Crystal	Symmetry	Case	Functional	Remark	Result	measured
CsNa2Bi	Fm-3m	on the lattice of CsNa2Sb	OFR2	-	hole effective mass (harmonic mean over directions) 0.167 m_0	-
cubic Ni5CoS8	F-43m, #216	-	SevenNet-l3i5 (machine-learned potential)	-	volume 15 Å^3/atom	-
PS2	C2/m	-	HSE06+D3	-	average nearest-neighbor distance at the 5-coordinate P site 2.386 angstrom	-
Ge2SnS3	P-3m1	-	BEEF-vdW	-	lowest optical-branch frequency at the BZ center (negative for an imaginary mode) -127.3 1/cm	-
cubic chromium monocarbide	Fm-3m, #225	under biaxial strain of -3% in the (001) plane	AM05	-	volume 8 Å^3/atom	-
monoclinic Sn4Mg3GeO8	Pm, #6	at p = 6 GPa	r2SCAN0	-	calculated band gap E_g 1.7 eV	-
Zn8S5Se2Te	P3m1	-	PET-OMAD-S (machine-learned potential)	-	lowest optical-branch frequency at the BZ center (negative for an imaginary mode) 26.19 1/cm	-
PdS2	Pnnm	-	TM	-	volume 17 Å^3/atom	PdS2 (Pbca): volume = 18.99 Å³/atom (diffraction)
TlPtBiO6	P312	+0.8% biaxial strain in the (10-10) plane	r2SCAN meta-GGA	-	DOS near E_F (about ±0.2 eV) 0.157 states/eV per atom; E_strain 0.877 meV/atom; mean in-plane normal stress in the tension-positive convention 1.513 GPa	-
trigonal MgCd5SSe5	P3m1, #156	-	PET-MAD-S 1.6 (machine-learned potential)	-	volume 28 Å^3/atom	-
Sc2Bi2Sb2Te9	Cm	-	optPBE-vdW	doubtful: it includes the strain energy of another functional's geometry	ΔH_f -0.5 eV/atom	-
hexagonal GaMn3	P63/mmc, #194	at p = 2 GPa	DFT (PBEsol)	not the ground state	DOS near E_F (about ±0.2 eV) 1.496 states/eV per atom; degree of spin polarisation around E_F 61.45 %; highest spin magnetic moment among all atomic sites 1.023 μB; MAE (positive for easy axis) -0.158 meV/atom; magnetocrystalline anisotropy energy density (positive for an easy axis) -2.250 MJ/m³; orbital contribution to the magnetic moment of the most magnetic element 0.002 μB	GaMn3 (D0_22, I4/mmm) at ambient pressure: magnetic anisotropy constant = 1 MJ/m³ (298 K); GaMn3 (I4/mmm) at ambient pressure: ordered moment = 3 μB (powder, for Mn, neutron diffraction)
cubic Fe4NbV	F-43m, #216	in the VReFe4 lattice	SevenNet-0 (machine-learned potential)	-	longitudinal wave velocity of the polycrystalline aggregate 7.858 km/s; shear sound speed (polycrystalline) 3.207 km/s; θ_D from the mean sound velocity 482.8 K	-
rhombohedral Zn6HgS7	R3m, #160	-	r2SCAN meta-GGA	-	ΔH_f -0.9 eV/atom	-
C10H6F6N2O2	P-1	at 6 GPa	rVV10	doubtful: the cell isn't fully relaxed	conduction-band effective mass 1.64 m_0	-
monoclinic Al2Ru2Ce2C	C2/m, #12	-	HSE03	-	net spin moment 0.3 μB per atom	-